DFT results

Q: What does PET-OMat-S (machine-learned potential) give for Ti2TaW6 (space group C2/m) (remark: without LO-TO splitting)?
A: The highest zone-center phonon frequency is 270 cm-1.

Q: What does r2SCAN give for cubic YAuZn₄ (space group No. 216)?
A: The reflectance at 589 nm is 67.70 %, the refractive index at 589 nm is 2.720, the extinction coefficient at 589 nm is 4.455, the refractive index at 193 nm is 0.909 and the extinction coefficient at 193 nm is 1.987.

Task: estimate the GFN1-xTB (tight binding) result for orthorhombic SiGe (space group No. 58).
Answer: shear modulus (Hill average) 39.03 GPa, Young's modulus (Hill average) 99.95 GPa, Poisson's ratio (Hill average) 0.281, Vickers hardness (empirical estimate) 5.893 GPa, longitudinal speed of sound in a polycrystal 5.956 km/s and transverse speed of sound in a polycrystal 3.289 km/s

Q: What does PET-OMAD-S (machine-learned potential) give for Ba5Ga5Cd (space group P-6m2)?
A: The shear modulus (Hill average) is 16.35 GPa, the Young's modulus (Hill average) is 40.57 GPa, the elastic constant C11 is 51.30 GPa, the elastic constant C12 is 12.63 GPa, the elastic constant C13 is 14.52 GPa and the elastic constant C33 is 48.72 GPa.

Task: estimate the HSE06 result for Ba2Ag4InSi3 (space group P-4m2).
Answer: theoretical band gap 0.0 eV

Task: estimate the optB88-vdW result for Cd2HgO3 (space group C2/m) (remark: doubtful: it includes the strain energy of another functional's geometry).
Answer: formation energy -1.1 eV/atom

Task: estimate the HSE06 result for monoclinic MnCoPd₂Ni₂ (space group No. 10).
Answer: theoretical band gap 0.0 eV

Q: What does r2SCAN give for rhombohedral ZrSHCl (space group No. 160)?
A: The theoretical band gap is 2.5 eV.

Q: What does MACE-MPA-0 (machine-learned potential) give for Mn2AgSnTe4 (space group I-42m)?
A: The volume is 35 Å³/atom.

Task: estimate the r²SCAN-L result for tetragonal TiMo₅Ge₂ (space group No. 115) (under an applied pressure of 4 GPa).
Answer: theoretical band gap 0.0 eV

Task: estimate the PBEsol result for Ti2Cu3 (space group I4/mmm) (+0.75% shear strain between [001] and [100]).
Answer: mean distance to the nearest neighbour 2.568 Å, shortest distance from Ti to its first shell of neighbours 2.596 Å and longest distance from Ti to its first shell of neighbours 3.090 Å

Task: estimate the BEEF-vdW result for rhombohedral PtNi (space group No. 166) ((10-11)-layered antiferromagnetic order).
Answer: density of states within about 0.4 eV of the Fermi level 1.841 states/eV per atom and largest spin moment on one atom 0.287 μB
Experiment gives Ni0.5Pt0.5 (alloy, Fm-3m) an ordered moment of 0.28 μB (for Ni, magnetic diffuse neutron scattering).